Y12Cu5Sb (space group Immm, orthorhombic), (100) slab
functional: r2SCAN
vacuum work function: 3.0 eV

FeGeSi30 (space group P1, triclinic)
functional: r2SCAN
average volume per atom: 20 Å3/atom

K2CuAs (space group Cmcm, orthorhombic)
functional: r2SCAN
density: 3.24 g cm⁻³
cohesive energy Ec: 2.57 eV/atom

barylite-1O (BaBe2Si2O7)
functional: r²SCAN+rVV10
average volume per atom: 11 Å3/atom
experiment: volume = 11.16 Å³/atom (293 K, diffraction)

niobium subcarbide (Nb2C) (space group P-3m1, trigonal), dilute B solute
functional: r2SCAN
C-site substitutional solution enthalpy of B: -1.12 eV
E_sol(B_C) at the solubility limit: 0.66 eV
volume change per B atom substituting for C: 2.0 Å^3

Co3Pb5Ge (space group C2/m, monoclinic)
functional: r2SCAN
ΔEf: 0.3 eV/atom

X2-scandium monosilicate (space group C2/c, monoclinic)
functional: PBE0
ΔEf: -3.5 eV/atom

Cu5Au6 (space group Immm)
functional: r2SCAN
density: 14.80 g cm⁻³
formation energy ΔEcp relative to the most competing phases: 31 meV/atom
cohesive energy Ec: 3.66 eV/atom
D(EF): 0.30 per eV per atom